Computed values

BaCu₂O₂ (space group P3̄m1) was studied in r2SCAN, where its formation energy from the elements equals -1.3 eV per atom.

Cs₂V₅O₁₃ (space group I4mm) was studied in r2SCAN+U, where its formation energy from the elements equals -2.4 eV per atom.

Within r2SCAN+U, MnO(OH) (space group Cm) is found to have a formation energy from the elements of -1.7 eV per atom. Measurements on MnO(OH) (monoclinic, P21/c) find a formation enthalpy of -577 kJ/mol (298 K).

Within r2SCAN+rVV10, rock-salt CsCl (space group Fm3̄m) is found to have a formation energy from the elements of -2.3 eV per atom. Measurements on CsCl (Pm-3m) find a formation enthalpy of -442.8 kJ/mol (298 K).

NaCu₂CmF₈ (space group I422) was studied in r2SCAN, where its formation energy from the elements equals -2.8 eV per atom.

Within r2SCAN, BeVN₂ (space group P6₃mc) is found to have a formation energy from the elements of -1.1 eV per atom.

KTl2BiF6 (space group Fm-3m) was studied in r2SCAN, where its formation energy from the elements equals -2.3 eV per atom.

Within PBE, Cu₃SnSe₂S₂ (space group Pmn2₁) is found to have a formation energy from the elements of -0.3 eV per atom.

AgBrCl (space group C2/m) was studied in HSEsol, where its formation energy from the elements equals -0.4 eV per atom.

Cs4HgCrCl8 (space group C2/m) was studied in r2SCAN+U, where its formation energy from the elements equals -1.8 eV per atom.

Rb3VCl6 (space group R-3m) was studied in r2SCAN+U, where its formation energy from the elements equals -2.0 eV per atom.

B2 TiCo (space group Pm-3m) (no spin) was studied in r2SCAN, where its formation energy from the elements equals -0.2 eV per atom. In the lab, TiCo (Pm-3m) shows a formation enthalpy of -82.6 kJ/mol (298 K, direct synthesis calorimetry).

KScW₂O₈ (space group C2/c) was studied in r2SCAN, where its formation energy from the elements equals -2.7 eV per atom.

LuSF (space group R-3m) was studied in r2SCAN, where its formation energy from the elements equals -3.2 eV per atom.

MgF₂ (space group Pnma) (no spin) was studied in r2SCAN+U, where its formation energy from the elements equals -3.8 eV per atom. When MgF2 (P42/mnm) is measured, the formation enthalpy is -1113 kJ/mol, or -3.845 eV/atom (298 K).

Within r2SCAN+rVV10, LaZrF₇ (space group Pmmn) is found to have a formation energy from the elements of -4.2 eV per atom.